* FeMoCl6 in P-31c, no. 163, element: Mo: r2SCAN+U+V mean U by linear response in r2SCAN 3.79 eV, mean V to the ligands by linear response in r2SCAN 0.59 eV
* Cs4Sr(O2)3 in P-6m2, no. 187: DFT (r2SCAN) net magnetic moment 0.00 μB/atom
* Be2GaPTe2 in P3m1, no. 156: hybrid DFT (HSE06) theoretical band gap 1.45 eV
* Zn2BeMoN4 in Pc, no. 7: the RPA on the volume (on PBEsol's orbitals) volume by the RPA 11.09 Å³ per atom
* cobalt metagermanate in Fdd2, no. 43: r2SCAN+U largest atomic moment 2.57 μB, magnetisation 0.00 T, lead of parallel spins over the best other order -3.4 meV per magnetic atom; vs expt.: CoGeO3 (C2/c): ordered moment = 4.39 μB (single crystal, for Co, 3 K, single-crystal neutron diffraction)
* BaCu2O2 in I4_1/amd, no. 141: DFT (PBE) net magnetic moment 0.00 μB/atom
* GeSi2As in P-3m1, no. 164: hybrid DFT (HSE06) theoretical least direct gap 1.34 eV
* CuVO2 in C2/c, no. 15: r2SCAN+U volume 11.2 Å³/atom